Computed values

As measured, BiKMg (P4/nmm) has a band gap of 0.02 eV (single crystal, 5.2 K, scanning tunnelling spectroscopy). HSE06 gives BiKMg (P4/nmm) a computed band gap of 1.0 eV.
As measured, MgSc2S4 (Fd-3m) has a band gap of 3.0 eV (powder, 300 K, optical). DD-r²SCANH gives spinel magnesium scandium sulfide a computed band gap of 3.1 eV.